Simulation summary

ordered NbW0.5Mo1.5 (space group Cmm2, no. 35), -2% equibiaxial strain in (001)
functional: SevenNet-l3i5 (machine-learned potential)
energy relative to the unstrained cell: 10.11 meV/atom
mean in-plane stress, positive in tension: -5.246 GPa

ordered Cd0.5Zn0.5S (space group Cm, no. 8), under +3.6% shear between [100] and [010]
functional: PBE0@PBE
calculated smallest direct gap: 3.244 eV

NTi, under uniaxial strain of -0.5% in the [001] direction
functional: PBE
density of states within about 0.2 eV of the Fermi level: 0.395 states/eV per atom
mean Fermi velocity: 7.417 10⁵ m/s

rock salt BrNa
functional: PBEsol
electron effective mass: 0.31 electron masses

Al3C5Zr3 (space group P63/mmc, no. 194), under uniaxial strain of -1% in the [1-100] direction
functional: PBE
mean transverse strain: 0.215 %

C3Ge2Sn (space group Cc, no. 9), Cc-ordered
functional: PET-MAD-S 1.6 (machine-learned potential)
energy relative to the Imm2 order: -0.806 meV/atom

half-Heusler PtSnTi, +1.5% equibiaxial strain in (001)
functional: PBEsol
volume: 19.7 Å³ per atom
experiment: unstrained PtSnTi (F-43m): volume = 19.48 Å³/atom (diffraction)

F12HfWZr2 (space group R-3m, no. 166), under uniaxial strain of +0.75% in the [1-100] direction
functional: LDA
density of states within about 0.4 eV of the Fermi level: 0.511 states/eV per atom
energy relative to the unstrained cell: 0.143 meV/atom
uniaxial stress, positive in tension: 0.376 GPa

GeN8Si2Sn2Zr (space group Pm, no. 6), under uniaxial strain of -4.5% in the [001] direction
functional: LDA
volume: 13.3 Å³ per atom

MgRe4O8 (space group R-3m)
functional: PBEsol
volume: 11.0 Å³ per atom

ordered GaAs0.5Sb0.5 (space group P-4m2, no. 115), at p = 0.5 GPa
functional: PBEsol
change in volume: -0.884 %

AlCr3Mg2O8 (space group C2/m, no. 12)
functional: PBE+U
largest spin moment on one atom: 2.940 μB